{"formula": "gallium(II) sulfide (GaS)", "sg": "R-3m, rhombohedral", "case": "two-dimensional structure, 3-layer stack", "xc": "r2SCAN+D3(BJ)", "valence band maximum below the vacuum level [eV]": 6.02, "expt.": "GaS (P63/mmc): ionisation energy = 6.5 eV (ultraviolet photoemission in ultrahigh vacuum)"}
{"formula": "monoclinic silver carbonate", "case": "(001) surface plane, 14.8 Å thick film", "xc": "GGA-PBEsol", "valence band maximum below the vacuum level [eV]": 6.20}
{"formula": "Si2CGe", "sg": "Pmn21, orthorhombic", "case": "(100) surface plane, 8.6 Å thick film", "xc": "RPBE", "valence band maximum below the vacuum level [eV]": 4.67}
{"formula": "tetragonal tin monoxide", "case": "two-dimensional structure, 4-layer stack", "xc": "r²SCAN", "valence band maximum below the vacuum level [eV]": 4.33, "expt.": "SnO (P4/nmm): ionisation energy = 4.65 eV (film, p-type, measured in air, photoelectron spectroscopy in air)"}